Calculated properties

We ran r2SCAN, of the electrons alone, at long wavelengths on tetragonal Ra2IBrF2 (P4mm) and found that its optical index n is 1.785 and its double refraction is 0.025.
When trigonal ZrVO3(PO4) (P-3) is calculated with PBEsol, of the electrons alone, at long wavelengths, the optical index n is 1.837 and the double refraction is 0.005.
When FeAsS (P21) is calculated with r2SCAN, of the electrons alone, the optical index n is 4.444 and the double refraction is 0.083.
When KCa4(BO3)3 (Ama2) is calculated with r2SCAN, of the electrons alone, at long wavelengths, the optical index n is 1.730 and the double refraction is 0.038.
When monoclinic GeRuTe (P2_1/c) is calculated with r2SCAN, of the electrons alone, at long wavelengths, the optical index n is 4.585 and the double refraction is 0.752.
We ran r2SCAN, of the electrons alone, at long wavelengths on rhombohedral Sr2NF (strontium nitride fluoride) (R-3m) and found that its optical index n is 2.065 and its double refraction is 0.178.
When monoclinic KNbWO6 (P2) is calculated with r2SCAN, of the electrons alone, at long wavelengths, the optical index n is 2.240 and the double refraction is 0.209.
We ran r2SCAN, of the electrons alone, at long wavelengths on hexagonal K3ScSi2O7 (P6_3/mmc) and found that its optical index n is 1.661 and its double refraction is 0.021.
We ran r2SCAN, of the electrons alone, at long wavelengths on rhombohedral perovskite mercury titanate (R-3c) and found that its optical index n is 2.758 and its double refraction is 0.127.
We ran r2SCAN, of the electrons alone, at long wavelengths on orthorhombic La2O3 (lanthanum oxide) (Cmc2_1) and found that its optical index n is 2.105 and its double refraction is 0.023. In the lab, La2O3 (P-3m1) shows a refractive index of 2.03 (at 589 nm, only one index listed).
When rhombohedral K2Ca(CO3)2 (R-3m) is calculated with r2SCAN, of the electrons alone, at long wavelengths, the optical index n is 1.572 and the double refraction is 0.157. When K2Ca(CO3)2 (R-3m) is measured, the refractive index is 1.453 (at 589 nm, along c).
We ran r2SCAN, of the electrons alone, at long wavelengths on orthorhombic PbCN2 (lead cyanamide) (Pnma) and found that its optical index n is 2.352 and its double refraction is 0.635.